Computed values

zircon-type YbAsO4 / DFT (r2SCAN) / volume: 12.7 Å³/atom; vs observed: volume 12.64 Å³/atom (293 K, diffraction)
RbSm2CuS4 (space group No. 63) / DFT (r2SCAN) / volume: 24.5 Å³/atom; vs observed: volume 24.17 Å³/atom (diffraction)
Ba(OH)Br·2H2O (space group No. 129) / r²SCAN+rVV10 / volume: 12.0 Å³/atom; vs observed: volume 12.17 Å³/atom (diffraction)
Cs2ZrO3 (space group No. 63) / DFT (r2SCAN) / volume: 21.8 Å³/atom